Calculated properties

DFT-PBEsol run on Ni2Pd4Y (Cmmm, #65) finished: shear modulus = 61 GPa, Young's modulus = 163 GPa
DFT-r2SCAN run on MgAl2SiO6 (R-3) finished: shear modulus = 133 GPa, Young's modulus = 334 GPa
r2SCAN+rVV10 run on Ag2CuTe4V (P-42m, #111) finished: shear modulus = 12 GPa, Young's modulus = 30 GPa
DFT-r2SCAN run on HfN6Si2Ta2 (R-3m, #166) finished: shear modulus = 103.1 GPa, Young's modulus = 242 GPa
DFT-r2SCAN run on InLa3Ru (Pnma, #62) finished: shear modulus = 16 GPa, Young's modulus = 42 GPa
DFT-r2SCAN run on Cr3Si-type triniobium aluminide finished: shear modulus = 32 GPa, Young's modulus = 90 GPa
DFT-r2SCAN run on AuLi2O4Si (C2/c, #15) finished: shear modulus = 39 GPa, Young's modulus = 103 GPa
r2SCAN+rVV10 run on GeMnNiSiTi2 (Pmn21, #31) finished: shear modulus = 90 GPa, Young's modulus = 226 GPa
DFT-r2SCAN run on CsCl-type CoTi, without spin polarization finished: shear modulus = 27.4 GPa, Young's modulus = 78.6 GPa; vs measured: CoTi (Pm-3m): shear modulus 54 GPa, Young's modulus 143 GPa
DFT-r2SCAN run on RuIr3 (Pm-3m) finished: shear modulus = 246 GPa, Young's modulus = 604 GPa
DFT-r2SCAN run on GeMn3Sc2 (Ama2, #40) finished: shear modulus = 66 GPa, Young's modulus = 152 GPa
DFT-r2SCAN run on famatinite (Cu3S4Sb) finished: shear modulus = 30 GPa, Young's modulus = 80 GPa
DFT-PBEsol run on Al4Co8NbTi3 (Pm-3m, #221) finished: shear modulus = 104 GPa, Young's modulus = 267 GPa
DFT-r2SCAN run on CoN2Sr2 (I4/mmm, #139) finished: shear modulus = 42 GPa, Young's modulus = 106 GPa
DFT-r2SCAN run on Y2Fe3Si4 (Cmcm) finished: shear modulus = 70 GPa, Young's modulus = 176 GPa
DFT-r2SCAN run on Fe8SbSn3Ti4 (Pm-3m, #221) finished: shear modulus = 80 GPa, Young's modulus = 200 GPa